Simulation summary

| Formula | Space group | System | Method | Remark | Result | experimental value |
|---|---|---|---|---|---|---|
| RuCo6(100) slab | C2/m | 7.8 Å film | PBEsol | - | mean distance to the nearest neighbour 2.402 Å; distance between the film's outermost nuclei 7.045 Å; shortest distance between two atoms 2.376 Å | - |
| YCuZn2 | Fm-3m | - | MACE-MPA-0 (machine-learned potential) | - | shear modulus (Hill average) 12.84 GPa; Young's modulus (Hill average) 36.42 GPa; highest zone-centre vibration of the computed cell 190.7 cm⁻¹; Poisson's ratio (Hill average) 0.419; longitudinal speed of sound in a polycrystal 3.714 km/s; transverse speed of sound in a polycrystal 1.389 km/s | - |
| Sn3Se5S | R3 | isolated sheet, 1 layer | HSE06@PBE | - | calculated smallest direct gap 1.869 eV | bulk Sn3Se5S (alloy, P-3m1): optical gap 1.41 eV (300 K, piezoreflectance) |
| ZrTi3O8 | I-42m | - | PBEsol | - | highest zone-centre vibration of the computed cell 781.5 cm⁻¹ | - |
| Si3H | - | isolated sheet, with Cl for the outermost H | PBEsol | - | electron affinity 4.85 eV | - |
| MgZnSn2O6 | R3 | Bi substituting for Zn, 1 in 4 | revPBE+D3(BJ) | doubtful: it includes the strain energy of another functional's geometry | substitution energy 2.55 eV | - |
| Co3Ge2(11-20) slab | P-6m2 | 7.7 Å film | PBEsol | - | net magnetic moment 0.47 μB/atom | - |
| Ga5BAs6 | P31m | - | MACE-MPA-0 (machine-learned potential) | - | energy of mixing from BAs and GaAs in the P63mc structure 84.58 meV/atom | - |